Simulation summary

[r2SCAN] magnesium zinc tin oxide Mg3Zn3SnO8 (C2/m, no. 12): calculated smallest direct gap = 2.507 eV
[WC] tantalum iridium silicide TaIrSi (F-43m, no. 216), -0.75% biaxial strain in the (001) plane: volume = 17.1 Å³ per atom [experiment: unstrained TaIrSi (Pnma): volume = 14.64 Å³/atom (diffraction)]
[evGW0@r²SCAN] scandium gallium nitride Sc6GaN7 (R-3, no. 148): calculated band gap = 1.43 eV
[HISS] intermetallic NbCo2Sn (Fm-3m, no. 225): lowest optical phonon at the zone centre (negative if imaginary) = 158.5 cm⁻¹
[PBEsol+DMFT] zirconium cobalt arsenide ZrCo2As2 (I4/mmm, no. 139), on the lattice of ZrCo2P2: largest lasting moment of a d shell in the paramagnet = 0.268 μB, largest instantaneous moment of a d shell = 1.315 μB, mass enhancement of the quasiparticles = 1.462
[r²SCAN+D3(BJ)-ATM] potassium silver titanium selenide KAg3TiSe4 (P-43m, no. 215) (remark: doubtful): mean electron mass = 0.68 electron masses
[r2SCAN] B1 quicklime, +3% uniaxial strain along [110], other dimensions held (remark: without LO-TO splitting): top optical phonon = 295 cm⁻¹ [experiment: unstrained CaO (Fm-3m): highest zone-centre phonon = 311 cm⁻¹]
[LDA] Au2 Ga2 Hf1 Ir2 Ti1 (P-4m2, no. 115) (remark: doubtful: it includes the strain energy of another functional's geometry): energy of formation = -0.51 eV per atom
[GW (G0W0 from r²SCAN)] barium tungsten sulfide BaWS4 (I4_1/a, no. 88): calculated band gap = 2.96 eV
[r²SCAN+SOC] yttrium diboride (YB2) (C2/m, no. 12), on the lattice of YC2: density of states within about 0.2 eV of the Fermi level = 0.302 states/eV per atom
[HSE06] intermetallic TiNbGaAl (Pmmm, no. 47), -2% biaxial strain in the (100) plane (remark: without LO-TO splitting): top optical phonon = 345 cm⁻¹
[r²SCAN+SOC] ordered Ge0.9Si0.1 (I-4, no. 82): energy of formation = 0.00 eV per atom
[LAK] radium selenide RaSe2 (C2/c, no. 15) (remark: doubtful): hole mass (harmonic mean over directions) = 1.522 m_e
[r2SCAN] Ir1 P1 S1 (P2_13, no. 198): volume = 15.2 Å³ per atom
[PBEsol] Li3BN2 (P42/mnm), at 10 GPa: volume = 8.2 Å³ per atom [experiment: Li3BN2 (P42/mnm) at ambient pressure: volume = 9.45 Å³/atom (diffraction)]
[r²SCAN+rVV10] barium titanium tantalum oxide Ba2TiTaO6 (Fm-3m, no. 225): volume = 13.2 Å³ per atom
[HSE03+SOC] TiW2 (Cmme): density of states within about 0.2 eV of the Fermi level = 0.824 states/eV per atom
[r²SCAN+D3(BJ)] ordered Hf0.75Zr0.25O2 (P1, no. 1) (remark: doubtful: it includes the strain energy of another functional's geometry): energy of mixing from HfO2 and ZrO2 in the P21/c structure = 0.457 meV/atom
[r2SCAN] SiCN2 (Pmn21), +1% biaxial strain in the (001) plane (remark: without LO-TO splitting): top optical phonon = 1178 cm⁻¹
[r2SCAN] Al7 As1 N2 P4 (R3m, no. 160): energy of formation = -0.67 eV per atom
[r2SCAN] intermetallic MgZrMn4 (F-43m, no. 216): energy of formation = 0.28 eV per atom
[r²SCAN+rVV10] intermetallic Mg2RhAl3 (P6_3/mmc, no. 194): energy of formation = -0.46 eV per atom
[PET-OMat-S (machine-learned potential)] Ti3InN (Pm-3m), +1% biaxial strain in the (001) plane (remark: without LO-TO splitting): top optical phonon = 585 cm⁻¹
[G0W0+BSE] ZnSc2HfO6 (R-3): binding energy of the lowest direct exciton = 0.703 eV, energy of the lowest bright exciton = 5.761 eV, refractive index at 589 nm with excitons = 2.103